perturbation theory (r2SCAN) run on tetragonal indium(III) sulfide, temperature: 900, bands: hse06, carriers: holes, doping: 19 finished: ε_∞ used in AMSET = 6.3
hybrid DFT (HSE06) run on Al2 Be1 La2 O7 (#113) finished: theoretical energy band gap = 6.15 eV
DFT (r2SCAN) run on Na3 Sb1 Te3 (#198) finished: r2SCAN electronic dielectric constant = 7.17
harmonic phonons (r2SCAN+U, with PBEsol+U's Born charges) run on manganese aluminum oxide spinel, element: Al finished: lowest q = 0 optical phonon wavenumber at the r2SCAN+U level (negative for an unstable mode) = 201 1/cm, r2SCAN+U maximum zone-center phonon frequency without the nonanalytic correction = 780 1/cm, minimum phonon frequency over cell-doubling q-points calculated with r2SCAN+U (negative values indicate imaginary modes) = 109 1/cm, wavenumber of the largest imaginary mode at the r²SCAN+U level (written as negative, 0 if absent) = 0 1/cm, highest r2SCAN+U phonon frequency = 798 1/cm, average phonon frequency (r2SCAN+U) = 439 1/cm; vs lab value: highest zone-centre phonon 775 cm⁻¹ (single crystal, Raman)
r2SCAN+U run on Mn2 O6 Pt1 (#136) finished: maximum atomic magnetic moment μ_max = 2.53 Bohr magnetons, saturation magnetization = 0.00 T, FM stabilisation energy against the most favourable competing order = -40 meV per magnetic atom
DFT (r2SCAN) run on LiScIrAs (F-43m) finished: formation energy from the elements = -0.83 eV/atom
Boltzmann equation in PET-MAD, on a structure that the potential relaxed and DFT didn't, with In's mass set to 204.4 run on As1 In1 S3 Tl2 (#198), temperature: 300, mass of: In, mass: 204.4 finished: average phonon linewidth-to-frequency ratio at 300 K from the Boltzmann transport equation using a machine-learned potential with the mass of one element altered = 9.63 %
Boltzmann transport with scattering in proportion to the density of states (r2SCAN's bands fitted to HSE06's, with spin-orbit coupling) run on dimorphite (tetraarsenic trisulfide), temperature: 600, bands: hse06, doping: 21 finished: n-type Seebeck coefficient S (n = 10²¹ cm⁻³, T = 600 K, τ⁻¹ ∝ DOS) = -44 uV/K, thermopower at 600 K for hole doping of 10²¹ cm⁻³ in the DOS scattering model = 76 uV/K
AMSET without the carriers' screening of phonons (r2SCAN's bands fitted to HSE06's, with spin-orbit coupling) run on Mg2HgTe3 (P31), temperature: 900, bands: hse06, carriers: holes, doping: 19 finished: Seebeck coefficient calculated with AMSET at 900 K and a hole concentration of 10¹⁹ cm⁻³ = 462 uV/K, p-type PF_max (AMSET, 900 K) = 7.9 μW/(cm K²), maximum p-type power factor along the best axis at 900 K from AMSET = 9.0 μW/(cm K²), AMSET p-type PF_best/PF_worst at 900 K and the optimal doping for the best axis = 1.2, maximum p-type thermoelectric figure of merit at 900 K (assumed κ_L) = 0.55
r2SCAN+rVV10 run on Cu3 Ge1 S4 (#121), (104) surface finished: specific surface energy = 0.74 J/m^2
r2SCAN+rVV10 run on Co1 Li3 O8 Ta2 (#12) finished: average volume per atom = 10.4 Å³ per atom
DFT (r2SCAN) run on B1 Cu3 S4 (#215) finished: width of the transparency window above the lowest plasmon = 0.00 eV, energy width of the hyperbolic regime = 0.00 eV, C* = 33, L* = 48, a* = 29, CIE 1976 colour parameter b* = 16
DFT (r2SCAN) run on YSb (yttrium antimonide) (#187) finished: net spin moment = 0.00 Bohr magnetons per atom
DFT (r2SCAN) run on Si4 Ti1 W1 (#181) finished: formation energy from the elements = -0.42 eV/atom
r2SCAN+rVV10 run on Heusler Ru2TiSn (Fm-3m) finished: average volume per atom = 15.1 Å³ per atom
phonons alone in r2SCAN, at 300 K run on Al2 B7 Be1 Tb2 (#38) finished: electron mean free path λ at 300 K (r2SCAN) = 18.1 nm
r2SCAN+rVV10 run on Mg4 S5 V1 (#87) finished: K_0 = 85 GPa
DFT (r2SCAN) run on Ba1 O3 Tc1 (#221) finished: net spin moment = 0.00 Bohr magnetons per atom
ensemble Monte Carlo (on r2SCAN's valleys corrected by HSE06) run on Ge2 Li2 S5 (#25), bands: hse06, direction: fastest, kelvin: 300, field: 100, length: 50 finished: Monte Carlo electron mobility along the field = 190 cm2/V·s
r2SCAN+U run on O9 P2 Si1 V1 (#130) finished: K_0 = 36 GPa
DFT (r2SCAN) run on Y2Hf3O9 (P-1) finished: average volume per atom = 12.3 Å³ per atom
AMSET without the carriers' screening of phonons (r2SCAN's bands fitted to HSE06's, with spin-orbit coupling) run on Cd1 Cu2 O4 (#88), temperature: 900, bands: hse06, carriers: electrons, doping: 19 finished: μ_n at 900 K from AMSET = 6 cm2/V·s, AMSET-calculated n-type mobility at 900 K along the axis with the second-highest mobility = 7 cm2/V·s, relative contribution of polar optical phonons to electron scattering in the pure crystal at 900 K = 98 %, polar optical phonon scattering rate of electrons in the pure crystal at 900 K = 163.2 per ps, μ_n from AMSET at 900 K and 10¹⁹ electrons/cm³ = 6 cm2/V·s, n-type electrical conductivity from AMSET at a carrier density of 10¹⁹ cm⁻³ and T = 900 K = 9 S/cm
DFT (r2SCAN) run on As1 O5 Ta1 (#36) finished: average volume per atom = 15.6 Å³ per atom
r2SCAN+U+rVV10 run on Cu2AlO3 (Pmmn) finished: formation energy from the elements = -1.62 eV/atom
hybrid DFT (HSE06) run on Ge2 O6 Si1 (#136) finished: theoretical energy band gap = 4.82 eV
DFT (r2SCAN) run on In2 Se4 Tl1 (#227) finished: average volume per atom = 29.0 Å³ per atom
DFT (r2SCAN) run on Mo3B2 (P4/mbm) finished: net spin moment = 0.00 Bohr magnetons per atom
DFT (r2SCAN) run on La4 O12 Ti3 (#159), (10-10) surface finished: specific surface energy = 1.08 J/m^2
DFT (r2SCAN) run on Re1 S28 Ta1 W12 (#6) finished: theoretical Kane energy E_P of the lowest direct interband transition = 0.00 eV
DFT (r2SCAN) run on H1 Mo4 N2 (#164), (0001) surface finished: specific surface energy = 2.57 J/m^2
r2SCAN+rVV10 run on B2 H3 N1 O3 (#4), (031) surface finished: specific surface energy = 0.19 J/m^2
DFT (r2SCAN) run on Al5 Nb2 Zn1 (#123) finished: formation energy from the elements = -0.41 eV/atom